Computed values

When Li5MgIn2 in P42/mcm is calculated with DFT-r2SCAN, the E$_{form}$ is -0.29 eV atom⁻¹.

When Cd4TeS3 in R3m is calculated with DFT-HSE06, the E$_{form}$ is -0.69 eV atom⁻¹.

We ran HSE06+D3 on stannite Cu$_2$CdSnTe$_4$ and found that its E$_{form}$ is -0.25 eV atom⁻¹.

We ran DFT-r2SCAN on tetragonal Zr$_8$ON$_4$ in P$\bar{4}$m2 and found that its E$_{form}$ is -1.66 eV atom⁻¹.

When SiSe2 in P42/nmc is calculated with r2SCAN+rVV10, the E$_{form}$ is -0.45 eV atom⁻¹. When SiSe2 (Ibam) is measured, the formation enthalpy is -180 kJ/mol (298 K, thermochemical tables).

When orthorhombic TiMoN$_2$ in Pmmn is calculated with DFT-HSE06, the E$_{form}$ is -1.10 eV atom⁻¹.

When orthorhombic MgGe$_2$O$_5$ in Cmcm is calculated with DFT-HSE06, the E$_{form}$ is -1.94 eV atom⁻¹.

We ran DFT-r2SCAN on orthorhombic MnFe$_{14}$Al in Cmmm and found that its E$_{form}$ is -0.01 eV atom⁻¹.